Computed values

At the WC level, gallium [#220] shows an electronic density of states near the Fermi level (within about 0.2 eV) of 0.402 states/eV per atom. According to r2SCAN, CoNiAl2 [P4/mmm] (on the lattice of CoPtAl2) has an electronic density of states near the Fermi level (within about 0.2 eV) of 0.386 states/eV per atom, a Fermi velocity averaged over the Fermi surface of 5.893 10⁵ m/s, a spin polarisation in the vicinity of the Fermi level of -1.82 % and a largest local spin magnetic moment μ_spin of 1.006 μ_B. According to GFN1-xTB (tight binding), LiMo3S6 [#164] has an electronic density of states near the Fermi level (within about 0.2 eV) of 0.672 states/eV per atom, a polycrystalline shear modulus in the Voigt-Reuss-Hill approximation of 27.07 GPa, a polycrystalline Young's modulus (Hill) of 69.87 GPa, a C11 of 98.85 GPa, a C12 of 33.22 GPa and a C13 of 32.22 GPa. According to PBEsol, AgKTa2S6 [#65] has an electronic density of states near the Fermi level (within about 0.2 eV) of 0.251 states/eV per atom. In the lab, FePt (P4/mmm) shows an ordered moment of 2.8 μB (for Fe). At the vdW-DF-C09 level, iron platinum [#166] shows an electronic density of states near the Fermi level (within about 0.2 eV) of 0.795 states/eV per atom, a Fermi velocity averaged over the Fermi surface of 4.288 10⁵ m/s, a spin polarisation in the vicinity of the Fermi level of -52.18 % and a largest local spin magnetic moment μ_spin of 2.878 μ_B. According to LDA, GeTi3C3Sn [#47] has an electronic density of states near the Fermi level (within about 0.2 eV) of 0.288 states/eV per atom. In experiments on PtMn (P4/mmm) at ambient pressure, the ordered moment is 4.3 μB (for Mn, neutron diffraction). According to PBEsol, PtMn [#123] (at 10 GPa, started as P4/mmm) has an electronic density of states near the Fermi level (within about 0.2 eV) of 0.607 states/eV per atom, a spin polarisation in the vicinity of the Fermi level of -8.06 % and a largest local spin magnetic moment μ_spin of 3.615 μ_B. At the PBEsol level, CuSbCl2I2 [#156] (at 1 GPa) shows an electronic density of states near the Fermi level (within about 0.2 eV) of 0.574 states/eV per atom. According to SCAN, CsCl-type LuAu (-3% biaxial strain in the (111) plane) has an electronic density of states near the Fermi level (within about 0.2 eV) of 0.432 states/eV per atom, a Fermi velocity averaged over the Fermi surface of 8.101 10⁵ m/s, an elastic strain energy of 24.68 meV per atom and a mean biaxial stress (tension positive) of -5.929 GPa. According to r2SCAN, Si2GeC [Cm] (+2% uniaxial strain along [010], other dimensions held) has an electronic density of states near the Fermi level (within about 0.2 eV) of 0.117 states/eV per atom. According to PBEsol, ErAs [Fm-3m] has an electronic density of states near the Fermi level (within about 0.2 eV) of 3.760 states/eV per atom, a Fermi velocity averaged over the Fermi surface of 0.699 10⁵ m/s, a spin polarisation in the vicinity of the Fermi level of -90.62 % and a largest local spin magnetic moment μ_spin of 2.632 μ_B. At the WC level, Al2Ni [#225] (on the lattice of Al2Cu) shows an electronic density of states near the Fermi level (within about 0.2 eV) of 0.451 states/eV per atom, a Fermi velocity averaged over the Fermi surface of 8.753 10⁵ m/s and a largest local spin magnetic moment μ_spin of 0.000 μ_B.